formula  symmetry  system  functional  result  experiment
monoclinic Ga  C2/c  -  DFT (r2SCAN)  volume per atom 18 A^3/atom  volume = 18.54 Å³/atom (248 K, diffraction)
orthorhombic InPb2TlSe4  Cmmm  (100) slab  DFT (r2SCAN)  specific surface energy 0.2 J/m²  -
rhombohedral Zn2CuLuTe4  R3m  -  an optimally tuned hybrid with spin-orbit coupling  calculated band gap 1.2 eV  -
trigonal Si16C17  P31m  -  DFT (r2SCAN)  r2SCAN electronic dielectric constant 6.66  -
monoclinic PdBaP  P21/c  -  r2SCAN+rVV10  G-modulus 28 GPa; E 74 GPa  -
Y2Au2Sn  P42/mnm  -  DFT (r2SCAN)  lowest principal value of ρe-ph at 300 K from the r2SCAN functional 30.32 μΩ·cm; ratio of the largest to the smallest principal resistivity calculated with r2SCAN 1.84; Ziman resistivity ρe-ph at T = 77 K (r²SCAN) 9.56 μΩ·cm; temperature coefficient of the phonon-limited resistivity at 300 K in r2SCAN 0.342 % per K; Drude mean free time of electrons at 300 K from the r2SCAN functional 10.3 fs; unscreened plasma frequency ωp from the r²SCAN functional 3.31 eV  -
CuPd3O4  Cmmm  -  r2SCAN+U  G-modulus 39 GPa; E 110 GPa  -
La2O2Te  I4/mmm  -  DD-r2SCANH with spin-orbit coupling  calculated band gap 3.1 eV  -
La4Ga6O15  Ima2  -  DFT (r2SCAN)  magnetic moment per atom 0.0 μ_B/atom  -
hexagonal RuTiAs  P-62m  -  r2SCAN+rVV10  formation energy per atom -0.8 eV/atom  -
cubic PtMnAs  F-43m  -  DFT (r2SCAN)  volume per atom 18 A^3/atom  -
RaHg2Po3  Cmcm  -  r2SCAN+D4  G-modulus 12 GPa; E 30 GPa  -
YIr3B  Pm-3m  -  r2SCAN+rVV10  calculated density 15.30 g/cc; formation energy ΔEcp relative to the most competing phases 43 meV per atom; E_coh per atom 7.36 eV/atom; DOS at EF 0.46 per eV per atom  -
trigonal BPH4  P31  -  r2SCAN+rVV10  volume per atom 11 A^3/atom  -
trigonal Sn4Bi6Te5  P-3m1  -  r2SCAN+rVV10  magnetic moment per atom 0.0 μ_B/atom  -
tetragonal Sn5TiO12  P-421m  -  G₀W₀@r2SCAN  G₀W₀ conduction-band complexity factor 1; me* (G0W0, lightest direction) 0.27 m0; largest principal electron effective mass (G₀W₀) 0.38 m0; assured G₀W₀ conduction-band complexity factor 1; assured m*_DOS,e (G₀W₀) 0.29 m0  -